Within r2SCAN, Al₂ZrO₅ (space group P-1) is found to have a volume of 11.3 Å³/atom.
ScInSe₃ (space group R-3m) was studied in r2SCAN+rVV10, where its volume equals 27.0 Å³/atom.
Within r2SCAN+rVV10, Ru4Si5O20 (space group C2) is found to have a volume of 11.5 Å³/atom.
Fe₂Rh₃BeAl₄ (space group P4/mmm) was studied in r2SCAN, where its volume equals 12.3 Å³/atom.
Within r2SCAN, CuNbO₄ (space group Imma) is found to have a volume of 13.1 Å³/atom.
Ga3S7 (space group Pc) was studied in r2SCAN+rVV10, where its volume equals 23.1 Å³/atom.
Within r2SCAN+rVV10, Na₂HgZnAs₂ (space group P2₁/m) is found to have a volume of 20.8 Å³/atom.
YZn3GaBi4 (space group P3m1) was studied in r2SCAN+rVV10, where its volume equals 28.6 Å³/atom.
Within r2SCAN+rVV10, NaCdBi (space group F-43m) is found to have a volume of 28.3 Å³/atom.
Within r2SCAN, Hf₂Ti₃Fe₈Sb₃ (space group Pm-3m) is found to have a volume of 14.4 Å³/atom.
Within r2SCAN, Ni₂TiS₄ (space group C2/m) is found to have a volume of 16.1 Å³/atom.
BaY2SnSe6 (space group Ima2) was studied in r2SCAN, where its volume equals 27.4 Å³/atom.
Within r2SCAN+U+rVV10, CuCrF₇ (space group C2/m) is found to have a volume of 11.6 Å³/atom.
Within r2SCAN+U, FeScRuO5 (space group C2/m) is found to have a volume of 12.8 Å³/atom.
Within r2SCAN, Cr₅B₂As (space group I4/mcm) is found to have a volume of 10.9 Å³/atom.
Within r2SCAN, Sr4Ru2MoO12 (space group R-3) is found to have a volume of 12.7 Å³/atom.
Within r2SCAN, Mg2ZrCr (space group P4/nmm) is found to have a volume of 20.2 Å³/atom.
Within r2SCAN, NiPd₂ (space group Immm) is found to have a volume of 13.8 Å³/atom.
Sr₃AuPO₂ (space group P3m1) was studied in r2SCAN, where its volume equals 21.9 Å³/atom.
Within r2SCAN+rVV10, YAl₃S₆ (space group Pbca) is found to have a volume of 20.2 Å³/atom.
Within r2SCAN+rVV10, Cu₃Ga₂P₄ (space group Amm2) is found to have a volume of 16.7 Å³/atom.
LiFe(SO₄)F (space group C2/m) was studied in r2SCAN+U, where its volume equals 11.2 Å³/atom.
La₄RuPt₃ (space group Pmm2) was studied in r2SCAN, where its volume equals 24.7 Å³/atom.
Within r2SCAN, Ca₂Ge₂O₆(O₂) (space group R3) is found to have a volume of 13.8 Å³/atom.
NbTeF₂ (space group C2/m) was studied in r2SCAN+rVV10, where its volume equals 18.6 Å³/atom.
Within r2SCAN+U, Cu2Co3O5 (space group R3m) is found to have a volume of 10.2 Å³/atom.
Within r2SCAN, HfV₆Rh (space group P4mm) is found to have a volume of 14.6 Å³/atom.
α-Na₃SbS₄ was studied in HSE06, where its volume equals 23.7 Å³/atom. Experimentally, it has a volume of 23.39 Å³/atom (diffraction).
Within r2SCAN, Mn₃Ni₂Be₂₀Al₅ (space group Imm2) is found to have a volume of 9.2 Å³/atom.
Within r2SCAN, BaLaNbO₅ (space group P-1) is found to have a volume of 15.8 Å³/atom.
InGa₂Ge₃ (space group P6/mmm) was studied in r2SCAN, where its volume equals 19.9 Å³/atom.
Sc6Si (space group Pbcm) was studied in r2SCAN, where its volume equals 23.6 Å³/atom.